orthorhombic BeZnSe2 [Pmc21, orthorhombic], neutral zinc on the beryllium site, 32-atom cell, from the pure elements; PET-MAD-S 1.6+D3(BJ) (machine-learned potential); formation energy 0.20 eV
monoclinic NiTi, (001) face, 9.3 Å film; rMS-RPBEl; work function 3.77 eV
orthorhombic MgVO3 [Cmcm, orthorhombic], (010) face, 20.3 Å film; r2SCAN meta-GGA; electron affinity 3.76 eV
orthorhombic Ca3TaN3 [Cmcm, orthorhombic], (001) face, 12.7 Å film; DFT (PBEsol); electron affinity 2.83 eV
monoclinic Mg2Sc3GaO8 [Cm, monoclinic], neutral vacancy on the scandium sublattice (site 3 of 3), 28-atom cell; DFT (PBEsol); net spin moment of the cell 3 μB; largest spin moment on one atom 0.583 μB
monoclinic RbSnCl3 [P21/m, monoclinic]; DFT (PBEsol); calculated band gap 2.76 eV
LaRh2PtB [P2/m]; vdW-DF3-opt2; density of states within about 0.4 eV of the Fermi level 0.250 states/eV per atom
hexagonal Sn [P63/mmc, hexagonal]; r2SCAN meta-GGA; volume 35.3 Å³ per atom [experiment: Sn (I41/amd): volume 27.05 Å³/atom (diffraction)]
tetragonal La5SiTe4 [I4/m, tetragonal]; MACE-MPA-0 (machine-learned potential); shear modulus (Hill average) 27.32 GPa; Young's modulus (Hill average) 69.66 GPa; elastic constant C11 110.6 GPa; elastic constant C12 29.10 GPa; elastic constant C13 13.24 GPa; elastic constant C33 132.5 GPa
trigonal Ca2CdO3 [P-3m1, trigonal], (10-10) face, 5.9 Å film; DFT-LDA (remark: doubtful: it includes the strain energy of another functional's geometry); surface energy 1.70 J/m²
orthorhombic Ti12In3Sn [Pmmm, orthorhombic]; r2SCAN meta-GGA; density of states within about 0.4 eV of the Fermi level 1.370 states/eV per atom
Ba3Ga4Si2 [C2/m], neutral Ga vacancy (next to 1 Ga and 2 Si), 27-atom cell; DFT (PBEsol); density of states within about 0.4 eV of the Fermi level 0.545 states/eV per atom
monoclinic YSc2Te4 [C2/m, monoclinic], (001) face, 12.8 Å film; DFT-LDA; calculated band gap 0.00 eV
monoclinic SrAg4Ge2 [P2/m, monoclinic], neutral oxygen at an interstitial site, 28-atom cell; BLYP; density of states within about 0.4 eV of the Fermi level 0.333 states/eV per atom
Ba2PdCuAl6 [R-3m], neutral Al vacancy, 40-atom cell, from the pure elements; MACE-MPA-0 (machine-learned potential); formation energy 0.75 eV
orthorhombic InGa3PSb3 [Amm2, orthorhombic], substitutional selenium on the antimony site (next to 3 Ga and 1 In), 1 in 12; HSE06 hybrid DFT; calculated widest gap near the Fermi level 0.353 eV; calculated gap between filled and empty levels 0.000 eV